Simulation summary

Within LDA (VWN), rock-salt YSe (Fm-3m) is found to have a density of states within about 0.2 eV of the Fermi level of 0.497 states/eV per atom and a mean Fermi velocity of 8.456 10⁵ m/s.
Ta3W2C5 (R-3m) (under biaxial strain of +1.5% in the (0001) plane) was studied in PBEsol (remark: doubtful), where its density of states within about 0.2 eV of the Fermi level equals 0.350 states/eV per atom.
Heusler MnPd2Sb (Fm-3m) was studied in PBE, where its density of states within about 0.2 eV of the Fermi level equals 0.417 states/eV per atom, its mean Fermi velocity equals 5.598 10⁵ m/s, its spin polarisation near the Fermi level equals -16.13 % and its largest spin moment on one atom equals 3.884 μB. In experiments on MnPd2Sb (Fm-3m), the ordered moment is 4.4 μB (for Mn, magnetic and neutron diffraction study).
Mo2TiN3 (P-3m1) (at a pressure of 1.5 GPa) was studied in PBE, where its density of states within about 0.2 eV of the Fermi level equals 0.490 states/eV per atom.
Within PBEsol, MnCr2CoB2 (Cm) is found to have a density of states within about 0.2 eV of the Fermi level of 0.651 states/eV per atom.
Within PBE, ScMg (Pm-3m) (in the CeMg lattice) is found to have a density of states within about 0.2 eV of the Fermi level of 1.374 states/eV per atom, a mean Fermi velocity of 3.154 10⁵ m/s, a shear modulus (Hill average) of 16.77 GPa, a Young's modulus (Hill average) of 39.66 GPa, an elastic constant C11 of 28.21 GPa and an elastic constant C12 of 17.11 GPa.
Co3Pd3In2Bi2 (Pmm2) (in the Co3Ag3In2Bi2 lattice) was studied in r2SCAN, where its density of states within about 0.2 eV of the Fermi level equals 0.519 states/eV per atom, its spin polarisation near the Fermi level equals -26.79 % and its largest spin moment on one atom equals 1.888 μB.
CuZn2CdO4 (Pm) was studied in PBEsol, where its density of states within about 0.2 eV of the Fermi level equals 0.423 states/eV per atom, its spin polarisation near the Fermi level equals -70.25 % and its largest spin moment on one atom equals 0.552 μB.
ZrHfGe2Si2 (C2) was studied in LDA, where its density of states within about 0.2 eV of the Fermi level equals 0.315 states/eV per atom.
hcp La (P63/mmc) (+1.6% biaxial strain in the (0001) plane, other dimensions held) was studied in revPBE+D3(BJ), where its density of states within about 0.2 eV of the Fermi level equals 1.829 states/eV per atom, its mean Fermi velocity equals 3.697 10⁵ m/s, its energy relative to the unstrained cell equals 4.136 meV/atom and its mean in-plane stress, positive in tension equals 0.959 GPa.
Within PBE, a two-dimensional structure of Sr2CuO2I2 (-1% in-plane biaxial strain) (remark: doubtful) is found to have a density of states within about 0.2 eV of the Fermi level of 0.132 states/eV per atom and a mean in-plane stress, positive in tension of -1.419 N/m.
Within PBEsol, PdPtGeSi (Pm) (under biaxial strain of +2% in the (001) plane) is found to have a density of states within about 0.2 eV of the Fermi level of 0.239 states/eV per atom, an energy relative to the unstrained cell of 8.399 meV/atom and a mean in-plane stress, positive in tension of 4.309 GPa.
Within PBE, Ba2ZrTiSe6 (Pmm2) (remark: doubtful: the k-mesh, or the interpolation on it, may be too coarse) is found to have a density of states within about 0.2 eV of the Fermi level of 0.108 states/eV per atom.
W2Ni3Co3 (Amm2) was studied in WC, where its density of states within about 0.2 eV of the Fermi level equals 0.783 states/eV per atom.
Within PBEsol, GaBNSb (Pmn2_1) is found to have a density of states within about 0.2 eV of the Fermi level of 0.101 states/eV per atom, a shear modulus (Hill average) of 74.64 GPa, a Young's modulus (Hill average) of 184.1 GPa, a Poisson's ratio (Hill average) of 0.233, a longitudinal speed of sound in a polycrystal of 5.916 km/s and a transverse speed of sound in a polycrystal of 3.490 km/s.
Within LDA, WHfO4 (Cmmm) (under biaxial strain of +2.4% in the (001) plane) is found to have a density of states within about 0.2 eV of the Fermi level of 0.709 states/eV per atom.
LiScAuSn (F-43m) was studied in WC, where its density of states within about 0.2 eV of the Fermi level equals 0.557 states/eV per atom and its mean Fermi velocity equals 4.063 10⁵ m/s.
Ti3VSi4 (Pmmm) (+1.2% uniaxial deformation along [100]) was studied in PBEsol, where its density of states within about 0.2 eV of the Fermi level equals 0.644 states/eV per atom and its uniaxial stress, positive in tension equals 1.696 GPa.
Within r2SCAN, VMoC2 (P4/mmm) is found to have a density of states within about 0.2 eV of the Fermi level of 0.536 states/eV per atom and a mean Fermi velocity of 5.604 10⁵ m/s.
LuNbSe4 (P-6m2) (under biaxial strain of +0.5% in the (0001) plane) was studied in PBE+D3(BJ), where its density of states within about 0.2 eV of the Fermi level equals 1.093 states/eV per atom, its energy relative to the unstrained cell equals 0.612 meV/atom and its mean in-plane stress, positive in tension equals 0.607 GPa.
TaWO4 (Cmmm) (under biaxial strain of +2% in the (001) plane) was studied in PBE, where its density of states within about 0.2 eV of the Fermi level equals 0.435 states/eV per atom, its energy relative to the unstrained cell equals 15.21 meV/atom and its mean in-plane stress, positive in tension equals 10.52 GPa.
Within PBE, NiAl7 (C2/m) (biaxially strained by -2.25% in the (001) plane, cell otherwise fixed) (remark: doubtful: the k-mesh, or the interpolation on it, may be too coarse) is found to have a density of states within about 0.2 eV of the Fermi level of 0.387 states/eV per atom.
Within rSCAN, CoPd3Ge2Si2 (Pm) is found to have a density of states within about 0.2 eV of the Fermi level of 0.280 states/eV per atom.
Within PBE+SOC, TiW2 (I4/mmm) is found to have a density of states within about 0.2 eV of the Fermi level of 0.886 states/eV per atom and a mean Fermi velocity of 4.480 10⁵ m/s.
Within PBE, alpha-MnS (in the MnSe lattice) is found to have a density of states within about 0.2 eV of the Fermi level of 0.303 states/eV per atom, a mean Fermi velocity of 3.468 10⁵ m/s, a spin polarisation near the Fermi level of 24.05 % and a largest spin moment on one atom of 4.387 μB. Experiment gives unstrained MnS (α, Fm-3m) an ordered moment of 5 μB (for Mn, 4.2 K).
Ti2W3Cu (C2) (at a pressure of 3 GPa) was studied in LDA, where its density of states within about 0.2 eV of the Fermi level equals 1.013 states/eV per atom.
HfC (P63/mmc) (on the lattice of HfN) was studied in LDA, where its density of states within about 0.2 eV of the Fermi level equals 0.233 states/eV per atom.
Tl-1201 (Ba2CuTlO5) (under biaxial strain of +2% in the (001) plane) was studied in PBE+D3 (remark: doubtful), where its density of states within about 0.2 eV of the Fermi level equals 0.622 states/eV per atom.
Mn6IrPd (P-6m2) (+1.6% uniaxial strain along [0001], other dimensions held) was studied in LDA (VWN), where its density of states within about 0.2 eV of the Fermi level equals 0.797 states/eV per atom.
Within PBE, Ti3PtSi4 (Pm) (+0.5% uniaxial deformation along [010]) is found to have a density of states within about 0.2 eV of the Fermi level of 0.644 states/eV per atom, an energy relative to the unstrained cell of 0.181 meV/atom and a uniaxial stress, positive in tension of 0.739 GPa.
Within PBE+D3(BJ), CuSnTeSe (R3m) is found to have a density of states within about 0.2 eV of the Fermi level of 0.394 states/eV per atom and a mean Fermi velocity of 6.985 10⁵ m/s.
Within PW91, ZrTiGe2 (Pmn21) is found to have a density of states within about 0.2 eV of the Fermi level of 0.301 states/eV per atom.